Calculated properties

tetragonal thallium tetrafluoroaluminate (P4/mmm); r2SCAN+rVV10; density: 6.19 g cm⁻³; E_hull (compound itself excluded from the hull): 10 meV per atom; cohesive energy per atom: 4.89 eV per atom [expt.: density 6.09 g/cm³ (tetragonal)]
Hf4NiP (P4/mcc); r2SCAN; density: 12.49 g cm⁻³; E_hull (compound itself excluded from the hull): 64 meV per atom; cohesive energy per atom: 6.26 eV per atom; DOS at E_F: 0.75 per eV per atom
K2NiAs2 (Cmcm); PBE; V/N: 28.4 Å³ per atom [expt.: volume 26.32 Å³/atom (diffraction)]
cubic gadolinium oxide; HSE06; theoretical lowest direct bandgap: 5.27 eV; density: 7.64 g cm⁻³ [expt.: density 7.41 g/cm³ (288 to 298 K); Gd2O3 (C2/m): optical gap 5.1 eV (roughly, at an unstated temperature, by electron energy-loss spectroscopy, on a thinned polycrystal)]
orthorhombic potassium tantalum telluride K₃TaTe₄ (Cmc2₁); PBE; E_form: -0.79 eV per atom
tetragonal cesium rubidium gold fluoride Cs₂RbAuF₆ (I4/mmm); r2SCAN+rVV10; total magnetic moment per atom: 0.00 Bohr magnetons per atom
rhombohedral calcium nickel germanide Ca₃Ni₇Ge₂ (R-3m); r2SCAN; V/N: 15.1 Å³ per atom
NaMn4O5 (Cm); r2SCAN+U; V/N: 10.8 Å³ per atom
Sr(N3)2 (I422); r2SCAN; r2SCAN high-frequency relative permittivity: 2.84
Na2Zn2AsP (P4mm); r2SCANh; E_form: -0.55 eV per atom
tetragonal potassium manganese sulfide KMn₂S₂ (I4/mmm); PBE; maximum atomic magnetic moment μ_max: 2.98 μ_B; volume magnetization μ_0M: 0.00 T; absolute spin polarisation at the Fermi level: 0.0 %; energy of the lowest non-ferromagnetic order relative to the ferromagnetic state: -229 meV per magnetic atom
orthorhombic lithium mercury bromide LiHgBr₃ (Pnma); r2SCAN+rVV10; V/N: 28.6 Å³ per atom